First-principles data

* B2 ScRh (Pm-3m): r²SCAN E_f -1.1 eV/atom [measured: formation enthalpy -189 kJ/mol]
* palmierite-type Nb2Ba3O8: r2SCANh net spin moment 0.0 μB/atom
* SnBaS2 (P2_1/c, no. 14): r2SCAN+rVV10 density ρ 4.62 g/cm³, E_hull (compound itself excluded from the hull) -15 meV/atom, cohesive energy 4.49 eV/atom [measured: density 4.6298 g/cm³ (monoclinic, X-ray density)]
* LaIrSi-type PtBaAs: r2SCAN+rVV10 density ρ 8.88 g/cm³, E_hull (compound itself excluded from the hull) -101 meV/atom, cohesive energy 4.95 eV/atom, total DOS at the Fermi energy 0.29 per eV per atom